Simulation summary

the 180° domain wall on (31-40) in wurtzite ZnS, an IDB* with a kink every 3½ cells, whose step moves those kinks, at +4% biaxial strain across the polar axis by PBEsol (remark: not checked against measurements) → wall energy 121.1 mJ/m², barrier for the whole wall to move one step 51.7 mJ/m², change in polarization across the wall 117.5 μC/cm²
amorphous In-Ga-Zn oxide (In:Ga:Zn = 4:1:1), O atom (bonded to 2 In and 2 Zn; 3.84 Å from the defect) at interstitial H (charge -1; as a hydroxyl; nearest metals Ga at 2.5 Å, In at 2.6 Å, In at 2.7 Å, Ga at 2.8 Å and In at 3.1 Å) by r2SCAN (remark: such values missed their lab check; a learned potential made the glass; metals trap two of the electrons, and in HSE06 such forms are almost never as stable as charge +1; includes a lasting rearrangement of the glass) → quadrupole coupling C_Q of ¹⁷O 3.39 MHz, field-gradient asymmetry η 0.43
clean Mo(110), reaction C4H7O* → C3H7* + CO* at a full inhibitor layer of butanoic acid (bound by nPrCOOH → C4H7O* + O* + ½ H2; 3.9 per nm²), cell footprint 1.54 nm² by transition-state theory on rev-vdW-DF2//r²SCAN+rVV10 (remark: r2SCAN+rVV10 missed its lab check on layers' densities and losses) → Arrhenius activation energy of the forward reaction (250 °C) 1.39 eV, log10 of the rate constant of the forward reaction in s⁻¹ (250 °C) -0.1, log10 of the forward rate per site in s⁻¹, ignoring the reverse reaction (250 °C) -0.1
α-Al2O3 (R-3c), Zr_Al defect, charge +1, atom: O with 3 Al at 1.85 to 2.01 Å and 1 Zr at 1.98 Å, 2.0 Å from the defect by r²SCAN ΔSCF (remark: such values missed their lab check) → core-level O 1s binding-energy shift (relative to the perfect crystal) 0.63 eV, initial-state part of the O 1s shift (relative to the perfect crystal) 0.91 eV, final-state (screening) part of the O 1s shift (relative to the perfect crystal) -0.28 eV
lithium–titanium neutral-atom pair in isolation, lowest state found, referenced to the free atoms by scalar-relativistic Hartree-Fock (remark: not checked against measurements) → interaction energy (0.7 Å apart) 76.51 eV, interaction energy (0.8 Å apart) 50.30 eV, interaction energy (0.9 Å apart) 33.02 eV, interaction energy (1 Å apart) 21.77 eV, interaction energy (1.1 Å apart) 14.60 eV, interaction energy (1.2 Å apart) 10.15 eV
complexation equilibrium [SbCl4(H2O)]⁻(aq) + Cl⁻(aq) ⇌ [SbCl5]²⁻(aq) + H2O by LC-ωPBE-D3(BJ)/SMD//B3LYP-D4 with no outer waters (remark: the same calculation in ωB97M-V/SMD missed its lab check; the method's mean absolute error on like measurements is 8.8 log units) → log10 of the binding constant at 25 °C 2.8
RbAg5Se3 (P4/nbm) by r2SCAN → lattice constant a 6.002 Å, lattice constant c 11.455 Å [experiment: a = 6.081, c = 11.112 Å (diffraction)]
Si, H_i defect, spin magnetic moments of 1 and 0 μB in charge states 0 and -1, respectively, metastable in charge state 0 by HISS (remark: one charge is never the lowest (negative U); such values missed their lab check) → relaxation energy (charge 0, from the geometry of charge -1) 0.16 eV, Huang Rhys factor (charge 0, from the geometry of charge -1) 6.1, effective phonon energy (charge 0, along the 0/-1 configuration coordinate) 26 meV, relaxation energy (charge -1, from the geometry of charge 0) 0.18 eV, Huang Rhys factor (charge -1, from the geometry of charge 0) 6.8, effective phonon energy (charge -1, along the 0/-1 configuration coordinate) 26 meV